Computed values

Within SevenNet-0 (machine-learned potential), BaIrRhO<sub>6</sub> (No. 149) (-0.5% uniaxial strain along [0001]) (remark: without LO-TO splitting) is found to have a highest-frequency Γ mode without LO–TO splitting of 594 cm-1. Ba<sub>10</sub>CaLa (No. 139) (-1% biaxial strain in the (100) plane) was studied in DFT (r2SCAN), where its unit-cell edge length c equals 29.92 Å, its calculated density equals 3.650 g/cm³, its mean nearest-neighbour (NN) spacing equals 4.184 Å, its minimum first-shell coordination distance d<sub>min</sub> of La equals 4.069 Å, its longest La–neighbour distance in the first coordination sphere equals 4.113 Å and its strain perpendicular to the (100) plane equals 0.420 %. Within DFT (r2SCAN), Cr<sub>7</sub>Ir (No. 139) (remark: doubtful) is found to have a volume of 13.3 A^3/atom. Within DFT (PBEsol), InGa2Al2N5 (Imm2) (remark: doubtful) is found to have a hole eff. mass (directional harmonic avg.) of 0.523 m0. Within PET-OMAD-S (machine-learned potential), InZn<sub>4</sub>Al<sub>2</sub> (No. 12) (remark: doubtful) is found to have a volume of 16.7 A^3/atom. Within HISS, SrLi<sub>2</sub>Al<sub>3</sub> (No. 191) is found to have a volume of 20.4 A^3/atom. Nb<sub>5</sub>Ni (No. 65) (at 20 GPa) was studied in DFT (r2SCAN), where its DOS within ~0.2 eV of E<sub>F</sub> equals 0.854 states/eV per atom. Within DFT (r2SCAN), Zn2SSe (P-4m2) (+2.4% biaxial strain in the (001) plane) (remark: without LO-TO splitting) is found to have a highest-frequency Γ mode without LO–TO splitting of 305 cm-1. ilmenite-type ZnTiO<sub>3</sub> was studied in hybrid DFT (HSE06), where its computed E<sub>g</sub> (direct) equals 4.780 eV. When ZnTiO3 (R-3) is measured, the band gap is 3.1 eV. Mg5CdSe6 (P31m) was studied in PET-OMAD-S (machine-learned potential), where its isotropic average of the lattice thermal conductivity tensor at room temperature equals 5.187 W m⁻¹ K⁻¹, its κ<sub>L</sub> perpendicular to c at room temperature equals 4.809 W m⁻¹ K⁻¹, its lattice thermal conductivity in the c direction at room temperature equals 5.944 W m⁻¹ K⁻¹ and its κ<sub>l</sub>,avg (300 K, no isotope scattering) equals 5.354 W m⁻¹ K⁻¹. Within DFT (PBEsol), ordered Sn<sub>0.625</sub>Si<sub>0.375</sub> (No. 6) is found to have an E<sub>form</sub> of 0.14 eV/atom. Within DFT (r2SCAN), HfTa4NbC6 (P3m1) is found to have a calculated density of 13.03 g/cm³, a mean nearest-neighbour (NN) spacing of 2.238 Å, a cell parameter a of 3.177 Å, a unit-cell edge length c of 15.56 Å and an average distance from the Hf site to its 6 nearest neighbors of 2.288 Å. ZrV<sub>2</sub>C<sub>2</sub> (No. 71) was studied in DFT (PBEsol), where its bulk modulus equals 205 GPa. Within hybrid DFT (HSE06), Ti4Bi2Sb5As (Amm2) is found to have a computed E<sub>gap</sub> of 0.00 eV. MgScInSi (Pmmm) was studied in HSE12s (remark: without LO-TO splitting), where its highest-frequency Γ mode without LO–TO splitting equals 295 cm-1. Within DFT (PBEsol), ordered Co<sub>2</sub>Si<sub>0.25</sub>Ge<sub>0.75</sub> (No. 221) (remark: doubtful) is found to have a spin polarization P close to the Fermi level of -22.74 % and a maximum site-projected spin moment of 0.231 μ_B. TaW<sub>2</sub>Mo (No. 12) was studied in DFT (PBEsol), where its room-temperature resistivity equals 4.2 uOhm cm. Within HSE06+D3(BJ), ThSe2Cl2 (C2/m) (-1.5% biaxial strain in the (001) plane) is found to have a computed E<sub>gap</sub> of 1.79 eV. ScN (R3m) was studied in vdW-DF-C09, where its computed E<sub>gap</sub> equals 2.58 eV. Experiment gives ScN (rock salt, Fm-3m) a band gap of 1.2 eV (ARPES). Within SevenNet-0 (machine-learned potential), YBiO<sub>2</sub>F<sub>2</sub> (No. 115) is found to have a volume of 14.4 A^3/atom. Within rev-vdW-DF2, Pb2SnSe2Te (P-3m1) (+3% biaxial strain in the (10-10) plane) is found to have a strain energy E<sub>s</sub> of 12.45 meV per atom and an average of the two in-plane principal stresses (tension taken as positive) of 2.033 GPa. Ga<sub>3</sub>B<sub>2</sub>Bi<sub>5</sub> (No. 119) was studied in DFT (r2SCAN), where its E<sub>form</sub> equals 0.41 eV/atom. Within DFT (r2SCAN), Mg<sub>2</sub>PbGeBi<sub>4</sub> (No. 82) is found to have an E<sub>form</sub> of 0.02 eV/atom. Rb2LiAgThO4 (Cm) was studied in r2SCAN+D3(BJ), where its E<sub>form</sub> equals -2.19 eV/atom.